formula	symmetry	case	method	remark	result	experimental value
SnBiSbS4	-	sheet	GGA-PBE	doubtful	ionisation energy 5.9 eV	-
silver subfluoride (Ag2F)	P-3m1	neutral Ag interstitial, 27-atom cell, Ag-rich	PBEsol+D3(BJ)	doubtful: it includes the strain energy of another functional's geometry	defect formation energy 2.4 eV	-
LuGa3	Pm-3m	neutral Ga vacancy, 32-atom cell	r2SCAN meta-GGA	-	average outward displacement of the defect's nearest neighbors -0.040 angstrom; maximum change in position of a host atom 0.070 angstrom	-
D022 VAl3	I4/mmm, #139	-	vdW-DF	-	average electron speed at the Fermi level 2.120 10⁵ m/s	-
Ta2AsP	Imm2	(010) surface, 3.4 Å film	GGA-PBE	-	ionisation energy 4.8 eV	-
Pt2GeSi	-	(001) film, about 7 Å thick (on the ordered crystal's own axes), with V for the outermost Ge	AM05	-	E_vac − E_F 4.4 eV	-
cubic Ge5SiN8	F-43m, #216	-	DFT-LDA	doubtful: it includes the strain energy of another functional's geometry	ΔE_f -0.5 eV atom⁻¹	-
L21 Co2FeAl	-	-	GGA-PBEsol	-	cell parameter a 5.626 angstrom	a = 5.74 Å